Computed values

Fe3SiO [Cmcm] by DFT-HSE06 => density of states within about 0.2 eV of the Fermi energy 0.258 states/eV per atom, spin polarization ratio near the Fermi energy -35.15 %, max. atomic spin moment m_s 3.295 μ_B
tetragonal NiPt2Zr [I4/mmm] by DFT-HSE06 => density of states within about 0.2 eV of the Fermi energy 0.309 states/eV per atom, average v_F 5.928 10⁵ m/s, G_VRH 94.80 GPa, modulus of elasticity (Hill average) 248.9 GPa, second-order elastic constant C11 296.0 GPa, second-order elastic constant C12 184.1 GPa
trigonal Al6CoNiPt2 [P3m1] by vdW-DF2 => density of states within about 0.2 eV of the Fermi energy 0.340 states/eV per atom
HfRuGa2 [Cmcm], on the lattice of HfCoGa2 by r2SCAN+rVV10 => density of states within about 0.2 eV of the Fermi energy 0.675 states/eV per atom
monoclinic PtFe3 [P2/m] by DFT-r2SCAN => density of states within about 0.2 eV of the Fermi energy 0.580 states/eV per atom, average v_F 4.511 10⁵ m/s, spin polarization ratio near the Fermi energy -55.09 %, max. atomic spin moment m_s 2.975 μ_B [measured: PtFe3 (Pm-3m): ordered moment = 2.7 μB (for Fe)]
Ag4Sn [C2/m] by MS-PBEl (remark: doubtful) => density of states within about 0.2 eV of the Fermi energy 0.249 states/eV per atom
hexagonal GaV2C [P63/mmc], +2.4% biaxial strain in the (10-10) plane by DFT (LDA) => density of states within about 0.2 eV of the Fermi energy 0.612 states/eV per atom
orthorhombic TiSe3 [Cmcm], at 1 GPa by r2SCAN+D3(BJ) => density of states within about 0.2 eV of the Fermi energy 0.090 states/eV per atom
hexagonal ZrO, at 20 GPa by WC => density of states within about 0.2 eV of the Fermi energy 0.038 states/eV per atom
monoclinic WVGe4 [C2/m] by DFT (LDA) => density of states within about 0.2 eV of the Fermi energy 0.390 states/eV per atom
orthorhombic NiZr3O [Cmcm] by r2SCAN-L => density of states within about 0.2 eV of the Fermi energy 0.701 states/eV per atom
B2 AlRu, -1.6% biaxial strain in the (110) plane by PBEsol+SOC => density of states within about 0.2 eV of the Fermi energy 0.747 states/eV per atom, average v_F 5.727 10⁵ m/s
trigonal InB2NSb2 [P3m1] by DFT-r2SCAN => density of states within about 0.2 eV of the Fermi energy 0.075 states/eV per atom, G_VRH 63.70 GPa, modulus of elasticity (Hill average) 157.1 GPa, second-order elastic constant C11 202.6 GPa, second-order elastic constant C12 54.44 GPa, second-order elastic constant C13 36.56 GPa
rutile-type PdF2 [P42/mnm], started as rutile by rSCAN => density of states within about 0.2 eV of the Fermi energy 0.852 states/eV per atom
orthorhombic PbZr2La [Cmcm], on the lattice of LaZr2Sn by DFT-r2SCAN => density of states within about 0.2 eV of the Fermi energy 0.867 states/eV per atom, G_VRH 30.80 GPa, modulus of elasticity (Hill average) 80.69 GPa, Poisson's ratio (Hill) 0.310, isotropic aggregate V_P 3.784 km/s, aggregate shear-wave velocity V_S 1.987 km/s
tetragonal Ni6FeHf [P4/mmm] by PBEsol+SOC => density of states within about 0.2 eV of the Fermi energy 0.553 states/eV per atom, max. atomic spin moment m_s 2.978 μ_B, magnitude of the largest atomic orbital magnetic moment 0.060 μ_B
Ru2CoAl2 [I4/mmm] by DFT-r2SCAN => density of states within about 0.2 eV of the Fermi energy 0.345 states/eV per atom, spin polarization ratio near the Fermi energy -1.40 %, max. atomic spin moment m_s 2.277 μ_B
trigonal Ga3InNAs3 [P3m1] by DFT (LDA) => density of states within about 0.2 eV of the Fermi energy 0.110 states/eV per atom
cubic CuNi4Sc [F-43m] by M06-SX => density of states within about 0.2 eV of the Fermi energy 0.287 states/eV per atom
CoPtAs [P4/nmm] by DFT-PBEsol => density of states within about 0.2 eV of the Fermi energy 0.270 states/eV per atom
trigonal AgW2Te4 [P3m1], on the lattice of Nb2AgTe4 by rev-vdW-DF2 => density of states within about 0.2 eV of the Fermi energy 0.485 states/eV per atom
cubic PtFeTaTi [F-43m], on the lattice of TiTaFeCo by BLYP => density of states within about 0.2 eV of the Fermi energy 1.151 states/eV per atom, average v_F 3.377 10⁵ m/s, spin polarization ratio near the Fermi energy 1.44 %, max. atomic spin moment m_s 1.397 μ_B
P2O2Se [I4/mmm] by WC => density of states within about 0.2 eV of the Fermi energy 0.131 states/eV per atom
trigonal Co7Fe2 [P-31m] by DFT-PBEsol => density of states within about 0.2 eV of the Fermi energy 1.057 states/eV per atom, spin polarization ratio near the Fermi energy -64.18 %, max. atomic spin moment m_s 2.430 μ_B
cubic AlFeCo2 [Fm-3m] by DFT-r2SCAN => density of states within about 0.2 eV of the Fermi energy 0.281 states/eV per atom, average v_F 6.043 10⁵ m/s, spin polarization ratio near the Fermi energy 31.48 %, max. atomic spin moment m_s 2.947 μ_B, μ_orb of the most magnetic element 0.037 μ_B [measured: CoFe0.5Al0.5 (Pm-3m): ordered moment = 2.68 μB (film, 10 nm, for Fe, 300 K, XMCD sum rules)]
orthorhombic AlCuAgPt [Pmmm], +2.25% shear strain between [010] and [100] by DFT-PBEsol => density of states within about 0.2 eV of the Fermi energy 0.384 states/eV per atom, average v_F 6.832 10⁵ m/s, E(ε) − E(0) 2.231 meV atom⁻¹, shear component of the stress tensor 2.179 GPa
orthorhombic Pt3TcO6 [Cmmm], -1.5% biaxial strain in the (010) plane by DFT-HSE06 => density of states within about 0.2 eV of the Fermi energy 0.180 states/eV per atom, E(ε) − E(0) 7.249 meV atom⁻¹, half-trace of the in-plane stress tensor (compression negative) -6.940 GPa
tetragonal La3Si2 [P4/mbm], on the lattice of Pu3Si2 by rev-vdW-DF2+U => density of states within about 0.2 eV of the Fermi energy 1.049 states/eV per atom
SrCaIrPtSn4 [Amm2] by HISS => density of states within about 0.2 eV of the Fermi energy 0.284 states/eV per atom
B4N3Sb [Amm2], on the lattice of B4N3As by GFN1-xTB (tight binding) => density of states within about 0.2 eV of the Fermi energy 0.287 states/eV per atom
In2GaP2As [Immm], at 15 GPa by WC => density of states within about 0.2 eV of the Fermi energy 0.460 states/eV per atom
hexagonal AlZn2Y [P63/mmc] by DFT-PBEsol => density of states within about 0.2 eV of the Fermi energy 0.223 states/eV per atom, G_VRH 46.87 GPa, modulus of elasticity (Hill average) 117.6 GPa, second-order elastic constant C11 149.3 GPa, second-order elastic constant C12 64.05 GPa, second-order elastic constant C13 52.04 GPa